{"formula": "C₆H₂B₂Cl₂Se₄", "sg": "P1̄", "case": "at 2 GPa", "xc": "optB88-vdW", "electron band mass [m_e]": 1.28}
{"formula": "AgPO3", "sg": "R-3", "experiment": "AgPO3 (P21/c): volume 13.24 Å³/atom (293 K, diffraction)", "xc": "PET-OMat-S (machine-learned potential)", "volume [Å^3/atom]": 11.0}
{"formula": "Se₂S", "sg": "P1", "case": "(001)-plane biaxial strain: -3.6%", "xc": "HSE06+D3", "electron band mass [m_e]": 0.43}
{"formula": "Mn3N2", "sg": "I4/mmm", "case": "-1% biaxial strain in the (001) plane", "xc": "DFT-PBEsol", "remark": "not the ground state", "energy difference ΔE with respect to the unstrained lattice [meV atom⁻¹]": 2.761, "mean in-plane normal stress in the tension-positive convention [GPa]": -4.636}
{"formula": "Fr3HBr2", "sg": "P-3m1", "case": "on the lattice of Fr3HCl2", "xc": "PBEsol+SOC", "calculated bandgap [eV]": 2.50}
{"formula": "Ag₂ZnGeSe₂Te₂", "sg": "P1", "xc": "DFT-PBEsol", "volume [Å^3/atom]": 27.2}
{"formula": "MnBeSe₂", "sg": "P4̄m2", "case": "up-up-down spin configuration", "xc": "DFT-HSE06", "net magnetic moment μ [Bohr magnetons per atom]": 0.42}
{"formula": "Au₂In₄Pb", "sg": "I4mm", "xc": "DFT-r2SCAN", "volume [Å^3/atom]": 24.0}
{"formula": "BaLuCuS2Te", "sg": "Cmcm", "xc": "PET-OMAD-S (machine-learned potential)", "remark": "without LO-TO splitting", "top zone-centre optical mode [1/cm]": 265}
{"formula": "Nb₂Se₅", "sg": "Pmma", "xc": "DFT (LDA)", "electronic DOS in a window of about ±0.4 eV centered on the Fermi energy [states/eV per atom]": 0.750}
{"formula": "Hf₆AlGaN₂", "sg": "Amm2", "case": "+0.8% strain applied along the [001] axis", "xc": "DFT-PBEsol", "volume [Å^3/atom]": 16.2}
{"formula": "SrCaTi₄O₁₀", "sg": "P1", "case": "(100)-plane biaxial strain: -3%", "xc": "DFT-PBEsol", "calculated Eg (direct) [eV]": 2.911}
{"formula": "lonsdaleite silicon", "case": "shear strain of +2.25% between the [0001] and [11̄00] directions", "experiment": "unstrained Si (phase not stated): electron mass 0.19 m_e (lowest value of the anisotropic mass)", "xc": "DFT-r2SCAN", "remark": "doubtful", "electron band mass [m_e]": 0.27}
{"formula": "BaYCu₂Ge₂", "sg": "P3̄m1", "xc": "HSE03", "calculated bandgap [eV]": 0.00}
{"formula": "Zr6RuGa2", "sg": "P-62m", "xc": "SevenNet-l3i5 (machine-learned potential)", "formation energy per atom [eV atom⁻¹]": -0.42}
{"formula": "chromium dibromide (CrBr₂)", "sg": "Cmc2₁", "xc": "r²SCAN+D3(BJ)", "remark": "not the ground state", "bulk modulus [GPa]": 20}